Computed values

ordered GaP₀.₄As₀.₆ in Imm2 by DFT (LDA) -> average electron effective mass 0.05 mₑ
delta-TiN, uniaxially strained by +0.5% along [111] by MEAM (force field) (remark: without LO-TO splitting) -> top zone-centre optical mode 473 cm-1
TiTaMoAl in F-43m by EAM (force field) -> bulk modulus K 135 GPa
V₂Se₅ in I4/mmm by DFT-PBE -> calculated energy gap 0.00 eV
Hf₂TaC₃ in C2/m, C2/m ordered phase, 44% dissimilar pairs by MACE-MPA-0 (machine-learned potential) -> atomic volume 12.0 Å³ per atom
antiperovskite Ti₃AlN by DFT-PBE -> lowest q = 0 optical phonon frequency ν_opt (minus sign if imaginary) 143.7 cm-1
Nb₅Si₃ in P6₃/mcm by DFT (LDA) (remark: doubtful: the average over energy may be far from the value at the Fermi level itself, and can even change the other way) -> near-Fermi-level density of states (DOS, window half-width ≈ 0.4 eV) 0.710 states/eV per atom
NbNi9Ga2 in P4/mmm, +1% biaxial strain in the (001) plane by LAK (remark: doubtful: the average over energy may be far from the value at the Fermi level itself, and can even change the other way) -> near-Fermi-level density of states (DOS, window half-width ≈ 0.4 eV) 0.520 states/eV per atom
tetrataenite (FeNi), uniaxial [110] strain of -3%, laterally clamped by DFT-PBEsol -> lowest q = 0 optical phonon frequency ν_opt (minus sign if imaginary) 213.9 cm-1
ZrCl in R-3m by r²SCAN+rVV10 (remark: doubtful) -> near-Fermi-level density of states (DOS, window half-width ≈ 0.2 eV) 0.202 states/eV per atom
As₂S₃ in P1̄, uniaxially strained by -1.5% along [100] by PBE+D3(BJ) -> calculated energy gap 1.60 eV; vs experiment: unstrained As2S3 (amorphous): optical gap 2.32 eV (Tauc plot)
In2B4N3P3 in Cm by DFT-PBEsol -> formation enthalpy -0.13 eV per atom
Sc₅GaN₆ in P6̄m2 by MACE-MPA-0+D3(BJ) (machine-learned potential) -> G_VRH 76.13 GPa, polycrystalline Young's modulus (Hill) 197.8 GPa, VRH Poisson's ratio 0.299, longitudinal sound velocity vl (polycrystalline) 8.052 km/s, speed of sound (shear waves, polycrystal) 4.310 km/s, Debye temperature derived from elastic moduli 613.0 K
wurtzite SiGe in P63mc, -2.4% biaxial strain in the (0001) plane by DFT-PBEsol -> strain energy 16.66 meV/atom, mean in-plane normal stress in the tension-positive convention -5.369 GPa
PtTiMo₂Te₈ in Pmm2 by vdW-DF-cx (remark: doubtful: it includes the strain energy of another functional's geometry) -> formation enthalpy -0.22 eV per atom
BiNbO₄ in I4̄m2, 15 GPa by DFT (r2SCAN) -> calculated minimum direct energy gap 1.827 eV; vs experiment: BiNbO4 (P-1): optical gap 3.36 eV (at an unstated temperature, by diffuse reflectance, on a polycrystal)
alpha-quartz GeO₂, uniaxially strained by -1.5% along [11̄00] by SevenNet-0 (machine-learned potential) -> atomic volume 14.2 Å³ per atom; vs experiment: unstrained GeO2 (P3221): volume 13.53 Å³/atom (diffraction)
tetragonal perovskite RbTaO₃ in P4mm by DFT (LDA) -> calculated energy gap 2.06 eV
Pb₂SbNbO₆ in Amm2 by DFT-PBEsol -> formation enthalpy -1.71 eV per atom
ordered MoS₁.₅Te₀.₅ in P3̄m1, P3m1 ordered phase, 5% dissimilar pairs by DFT (LDA) (remark: doubtful: it includes the strain energy of another functional's geometry) -> formation enthalpy -0.81 eV per atom
ZrWC₂ in Pmm2 by PET-MAD-S 1.6 (machine-learned potential) -> lowest q = 0 optical phonon frequency ν_opt (minus sign if imaginary) 132.5 cm-1
perovskite MgGeO₃ in Pnma, uniaxially strained by -3% along [001] by HSE06@PBE -> calculated energy gap 4.86 eV; vs experiment: unstrained MgGeO3 (Pbca): optical gap 5.68 eV (polycrystal, 295 K, diffuse reflectance)
TiSiC2 in P3m1, -0.8% biaxial strain in the (0001) plane by DFT (LDA) -> calculated energy gap 0.62 eV
InGaAlSb₃ in Imm2 by DFT-PBEsol -> atomic volume 30.8 Å³ per atom
InAuAl₂P₄ in Pmm2 by DFT-PBEsol -> atomic volume 21.6 Å³ per atom
LaFe₂Al₁₀ in Cmcm by DFT-PBE -> formation enthalpy -0.35 eV per atom
Sr₂BiNbO₆ in I4/m, 7.5 GPa by DFT-PBEsol -> atomic volume 13.9 Å³ per atom
ordered Hg₀.₈Mg₀.₂Se₀.₂Te₀.₈ in I4̄ by DFT (r2SCAN) (remark: doubtful) -> calculated energy gap 0.15 eV
ScAlO3 in R32 by SevenNet-l3i5 (machine-learned potential) -> atomic volume 10.3 Å³ per atom; vs experiment: ScAlO3 (Pnma): volume 9.30 Å³/atom (293 K, diffraction)
ordered Ta₀.₅Nb₀.₅Co₂ in F4̄3m, magnetic ordering: ferromagnetic by DFT (LDA) (remark: doubtful: it includes the strain energy of another functional's geometry) -> formation enthalpy -0.27 eV per atom
cubic BaZrO₃, uniaxial [001] strain of +2.25%, laterally clamped by rigid-ion Morse (force field) -> strain energy 7.965 meV/atom, uniaxial tensile stress (negative in compression) 7.315 GPa
Fe₃Pt₄Ni₅ in Amm2 by EAM (force field) -> atomic volume 12.0 Å³ per atom